In3BN3Sb (P3m1)
functional: r2SCAN+rVV10
volume: 17 Å³/atom

Ag2Al (Immm)
functional: DFT (r2SCAN)
volume: 16 Å³/atom

SSiU (P4/nmm, #129)
functional: hybrid DFT (HSE06)
volume: 20 Å³/atom
measured: volume 19.59 Å³/atom (diffraction)

La2Mg5Si3 (P4mm, #99)
functional: DFT (r2SCAN)
volume: 23 Å³/atom

HfO6TiZr (I4mm, #107)
functional: DFT (PBEsol)
volume: 10 Å³/atom

Ag2Cr2O7 (silver bichromate) (C2/m, #12)
functional: SevenNet-0 (machine-learned potential)
volume: 16 Å³/atom
measured: Ag2Cr2O7 (P-1): volume 13.74 Å³/atom (diffraction)

Fe3Sn2 (R-3m), +3% uniaxial strain along [0001]
functional: PET-OMat-S (machine-learned potential)
volume: 17 Å³/atom

Mn8Sn (I4/mmm, #139), uniaxial strain ε = -1% along [001]
functional: DFT (PBEsol)
volume: 11 Å³/atom